DFT results

At the DFT (r2SCAN) level, Zr5Al (Cmmm) shows an atomic volume of 21.8 Å3/atom.
At the DFT (r2SCAN) level, orthorhombic Ca2Rh3As3 (No. 71) shows an atomic volume of 18.7 Å3/atom.
At the DFT (r2SCAN) level, hexagonal Sc3Rh2Hg3 (No. 189) shows an atomic volume of 19.2 Å3/atom.
As measured, DyRh3Si2 (P6/mmm) has a volume of 15.38 Å³/atom (diffraction). According to DFT (r2SCAN), hexagonal DyRh3Si2 (No. 191) has an atomic volume of 15.8 Å3/atom.